DFT results

crystal; space group; system; functional; remark; result; experimental value
monoclinic TiTaC (31-1) surface; C2/m; -; r2SCAN meta-GGA; -; surface energy per unit area 2.37 J m-2; -
monoclinic Ti₈C₂N₃; C2/m; -; DFT (PBEsol); -; "density 4.95 g/cm3; energy above the lowest-energy combination of other phases 26 meV atom⁻¹; DOS at EF 0.50 per eV per atom"; -
Ag4Al7; C2/m; (80-1) surface; r2SCAN meta-GGA; -; E_vac − EF 4.24 eV; -
tetragonal Cu₄MnTe₄ (112) surface; I-42m; -; r2SCAN meta-GGA; -; "r2SCAN Ead(H₂O) -0.15 eV; r2SCAN Ead(NH₃) -0.38 eV; r2SCAN adsorption energy difference (H₂O minus NH₃) 0.227 eV"; -
CuAl2-type FeGe₂; -; -; revTPSS; -; ΔEf -0.20 eV per atom; -
pyrochlore Y2Ge2O7; Fd-3m; -; r2SCAN meta-GGA; -; high-frequency dielectric constant ε∞ (r2SCAN) 4.08; -
YInSe3; Cmc21; -; r²SCAN+rVV10; -; theoretical band-gap energy 1.77 eV; -
Cs2Cd3Te4; Ibam; -; DFT (PBEsol); -; total magnetic moment per atom 0.00 Bohr magnetons per atom; -
rhombohedral Mn₃TeO₆; R-3; neutral missing O atom; r²SCAN+U; -; change in net magnetic moment per vacancy 0.00 μB; -
hexagonal KZnAs; P6₃/mmc; -; HSE06 hybrid DFT; -; "theoretical minimum direct band gap 1.08 eV; density 3.71 g/cm3; energy above the lowest-energy combination of other phases -91 meV atom⁻¹"; -
orthorhombic Sr₃Ni₄Ge₄; Immm; -; r2SCAN meta-GGA; -; total magnetic moment per atom 0.00 Bohr magnetons per atom; -
monoclinic Mg(BF₄)F (100) surface; C2/c; -; r2SCAN meta-GGA; -; surface energy per unit area 0.33 J m-2; -
triclinic Pd₁₃S₂ (211) surface; P-1; -; RPBE; perhaps lowered by a distortion; surface energy per unit area 0.77 J m-2; -
orthorhombic BaCa₂₃Sn₄O₃₂; Cmmm; -; r²SCANh; -; total magnetic moment per atom 0.00 Bohr magnetons per atom; -
orthorhombic PbDy₄Te₃; Cmmm; -; HSE06 hybrid DFT; 4f levels left out; theoretical band-gap energy 0.00 eV; -
orthorhombic NiSO₄ (111) surface; Cmcm; -; r²SCAN+U+rVV10; -; surface energy per unit area 0.91 J m-2; -
tetragonal Cs₂CaF₄; I4/mmm; -; r2SCAN meta-GGA; -; "density 4.23 g/cm3; energy above the lowest-energy combination of other phases -2 meV atom⁻¹; energy of cohesion 4.49 eV per atom"; -
orthorhombic TlTaSe₃; Pnma; -; HSE06 hybrid DFT; -; theoretical band-gap energy 0.63 eV; -
orthorhombic LaRhIn₂; Cmcm; -; r2SCAN meta-GGA; -; ΔEf -0.77 eV per atom; -
rock-salt LuBi; Fm-3m; -; r2SCAN meta-GGA; -; bulk modulus K 61 GPa; -
monoclinic InSbSe; Pm; -; a fit to the RPA's screening (on r²SCAN's bands); -; range-separation parameter 1.12 Å⁻¹; -
monoclinic Gd₂PdAl₃; P2₁/m; neutral missing Pd atom, Pd-rich; r2SCAN meta-GGA; -; ΔEf 2.73 eV; -
orthorhombic Sm(CO₃)(OH); P2₁2₁2₁; -; r2SCAN meta-GGA; 4f moments left out; total magnetic moment per atom 0.00 Bohr magnetons per atom; -
tetragonal AgAu₅Ga (111) surface; P4/mmm; -; r2SCAN meta-GGA; -; surface energy per unit area 0.86 J m-2; -
hexagonal LaMgCu₂; P6₃/mmc; -; r2SCAN meta-GGA; -; ΔEf -0.15 eV per atom; -
monoclinic YTa₃N₆; P2₁/m; -; r2SCAN meta-GGA; -; average volume per atom 11.3 Å³/atom; -
Li4GeS4; Pnma; -; r²SCAN+rVV10; -; bulk modulus K 37 GPa; -
monoclinic Li₃RuO₄; P2/c; -; r2SCAN meta-GGA; -; ΔEf -1.81 eV per atom; -
orthorhombic Th₅AsS₄; Immm; -; DFT (PBEsol); -; ΔEf -1.83 eV per atom; -
rhombohedral Pt₃Te₂; R32; -; r²SCAN+rVV10; -; average volume per atom 20.9 Å³/atom; -
orthorhombic CaSc₄O₆; Cmcm; -; r2SCAN meta-GGA; -; ΔEf -3.47 eV per atom; -
o-Zr₃N₄; -; -; r²SCAN+rVV10; -; average volume per atom 12.3 Å³/atom; Zr3N4 (I-43d): volume 10.94 Å³/atom (diffraction)